Computed values

trigonal Se4SnTi [No. 164] by PW91 (remark: doubtful: it includes the strain energy of another functional's geometry) => formation energy -0.68 eV/atom
rock-salt AgCl [No. 225] by DFT-PBEsol => formation energy -0.42 eV/atom [lab value: formation enthalpy = -127.1 kJ/mol, or -0.6587 eV/atom (chlorargyrite, 298.15 K)]
monoclinic GePt4Si3 [No. 6] by PET-OMat-S (machine-learned potential) => formation energy -0.61 eV/atom
tetragonal CdMgSe2 [No. 122] by DFT-PBEsol => formation energy -0.89 eV/atom
monoclinic GeNi2PdPtSi3 [No. 6] by DFT-PBEsol => formation energy -0.59 eV/atom
tetragonal ScSi4Sr [No. 119] by DFT-r2SCAN => formation energy -0.34 eV/atom
orthorhombic FeSb2 [No. 58] by DFT (LDA) => formation energy -0.02 eV/atom [lab value: formation enthalpy = -15.1 kJ/mol (298 K)]
β-InSe [P63/mmc], sheet, 1 layer by r2SCAN+D3(BJ) (remark: doubtful: it includes the strain energy of another functional's geometry) => formation energy -0.61 eV/atom
monoclinic AuP3Zn [No. 12] by DFT-PBEsol => formation energy -0.04 eV/atom
monoclinic C4Ge3Si5 [No. 6] by DFT-PBEsol (remark: doubtful: it includes the strain energy of another functional's geometry) => formation energy 0.51 eV/atom
ScAlSe3 [P3m1] by DFT (LDA) => formation energy -1.27 eV/atom
SnSi3C2Ge2 [P3m1] by DFT-PBE => formation energy 0.40 eV/atom
tetragonal BaO6SrTi2 [No. 123] by LAK (remark: doubtful: it includes the strain energy of another functional's geometry) => formation energy -3.47 eV/atom
monoclinic Nb2SSe7Ta2 [No. 8], 2D sheet, 1-layer-thick film by MACE-MPA-0 (machine-learned potential) (remark: doubtful: it includes the strain energy of another functional's geometry) => formation energy -0.83 eV/atom
LiZn2Mn3O8 [R3m] by DFT-PBEsol => formation energy -1.77 eV/atom
orthorhombic PdSi2Ti [No. 26] by WC (remark: doubtful: it includes the strain energy of another functional's geometry) => formation energy -0.53 eV/atom
orthorhombic HfN2V [No. 59] by PET-OMat-S (machine-learned potential) => formation energy -1.36 eV/atom
C54-Si2Ti by SevenNet-l3i5 (machine-learned potential) => formation energy -0.58 eV/atom [lab value: formation enthalpy = -170.9 kJ/mol (powder, high-temperature calorimetry)]
Pd3Ni3Ge2Si [Pm] by RPBE => formation energy -0.44 eV/atom
PbO [P4/nmm] by DFT (LDA) (remark: doubtful: it includes the strain energy of another functional's geometry) => formation energy -1.19 eV/atom [lab value: formation enthalpy = -219 kJ/mol, or -1.13 eV/atom (litharge, 298 K)]
tetragonal AgCsF3 [No. 140] by WC (remark: doubtful: it includes the strain energy of another functional's geometry) => formation energy -1.98 eV/atom
monoclinic Te4TiZr [No. 10], 2D sheet, 1-layer-thick film by DFT (LDA) (remark: doubtful: it includes the strain energy of another functional's geometry) => formation energy -0.70 eV/atom
triclinic Cl8Mg3Zn [No. 1] by LAK (remark: doubtful: it includes the strain energy of another functional's geometry) => formation energy -1.97 eV/atom
trigonal GaSeTeTl [No. 164] by r2SCAN+rVV10 (remark: doubtful: it includes the strain energy of another functional's geometry) => formation energy -0.28 eV/atom